{"formula": "D019 TiCo3", "sg": "P63/mmc", "xc": "r2SCAN meta-GGA", "remark": "doubtful", "average volume per atom [Å³ per atom]": 11.6, "measured": "TiCo3 (Pm-3m): volume 11.38 Å³/atom (diffraction)"}
{"formula": "NiPbF6", "sg": "R-3", "xc": "r2SCAN meta-GGA", "average volume per atom [Å³ per atom]": 13.4, "measured": "volume 13.71 Å³/atom (diffraction)"}
{"formula": "InGa4PAs4", "sg": "Imm2", "xc": "r2SCAN meta-GGA", "average volume per atom [Å³ per atom]": 23.3}
{"formula": "ordered Zn0.5Cd0.5S", "sg": "Pm", "xc": "SevenNet-l3i5 (machine-learned potential)", "average volume per atom [Å³ per atom]": 23.1}